1. Cs2Ge2Cl3Br3 (Cm): LDA bulk modulus K 24 GPa
2. Al4ZnMgO8 (F-43m): SevenNet-0+D3(BJ) (machine-learned potential) bulk modulus K 189 GPa
3. Hg6Sb3As (R-3m): SevenNet-l3i5 (machine-learned potential) bulk modulus K 35 GPa
4. Mo2GdKO6 (P4/mmm): PET-OMat-S (machine-learned potential) bulk modulus K 158 GPa
5. NaCuAs (P63/mmc): PET-MAD-S 1.6 (machine-learned potential) bulk modulus K 46 GPa
6. Li5In3O4 (C2/m): SevenNet-0 (machine-learned potential) bulk modulus K 44 GPa
7. NbSrO2Te (P4/mmm): MACE-MPA-0 (machine-learned potential) bulk modulus K 90 GPa
8. rhombohedral stannous telluride: LDA bulk modulus K 50 GPa; vs lab value: SnTe (Fm-3m): bulk modulus 37.8 GPa (isotropic average of measured elastic constants)
9. PtZrSi (F-43m), lattice fixed to that of TiPtSi: PBE bulk modulus K 247 GPa
10. SrSn3 (Pm-3m): PBE+D3(BJ) bulk modulus K 44 GPa
11. PtHfS4 (P2/m): MACE-MPA-0+D3(BJ) (machine-learned potential) bulk modulus K 50 GPa
12. In3Ga3N4As2 (P3m1): PET-OMAD-S (machine-learned potential) bulk modulus K 104 GPa
13. CoPtFe2 (Cmmm): SevenNet-0 (machine-learned potential) bulk modulus K 92 GPa
14. Sr3O2Se (P-3m1): PBEsol bulk modulus K 70 GPa
15. palladium: PBEsol bulk modulus K 208 GPa; vs lab value: bulk modulus 180.8 GPa (fcc)
16. rock-salt zirconium(III) nitride (Fm-3m): PBEsol bulk modulus K 270 GPa; vs lab value: bulk modulus 248 GPa
17. hexagonal-diamond germanium: GFN1-xTB (tight binding) bulk modulus K 70 GPa; vs lab value: Ge (diamond, Fd-3m): bulk modulus 75 GPa (300 K)
18. NiCu2Co (Cmmm): PET-OMat-S (machine-learned potential) bulk modulus K 169 GPa
19. Al4Rh6YLa (P6/mmm): PET-OMat-S (machine-learned potential) bulk modulus K 136 GPa
20. FeCr3O6 (R3): rigid-ion Morse (force field) bulk modulus K 235 GPa
21. Cd5S2SeTe2 (R3m): PET-MAD-S 1.6 (machine-learned potential) bulk modulus K 47 GPa
22. NbSiC2 (P-4m2): SevenNet-l3i5 (machine-learned potential) bulk modulus K 183 GPa
23. AlInP2 (P3m1), lattice fixed to that of InAlAs2: r2SCAN bulk modulus K 48 GPa
24. CrYAsS (P4/nmm): PET-OMat-S (machine-learned potential) (remark: doubtful: it relaxed to a cell whose proportions differ from the given one's by over 8%) bulk modulus K 42 GPa
25. rock-salt lead monoselenide: RPBE bulk modulus K 42 GPa; vs lab value: bulk modulus 47.7 GPa (cubic, from elastic constants)
26. PbKCl3 (Pm-3m): PBEsol bulk modulus K 25 GPa
27. Cu3Au-type Pt3Mn: MACE-MPA-0 (machine-learned potential) bulk modulus K 241 GPa
28. Ca2AsCl (P3m1): LDA bulk modulus K 40 GPa
29. Ga2CuMn (P4/mmm): PET-OMat-S (machine-learned potential) bulk modulus K 111 GPa
30. antifluorite dirhodium phosphide: PBEsol bulk modulus K 255 GPa
31. TiSiN2O (Cc): MACE-MPA-0 (machine-learned potential) bulk modulus K 77 GPa
32. Hg3CdS3Se (Amm2): LDA bulk modulus K 63 GPa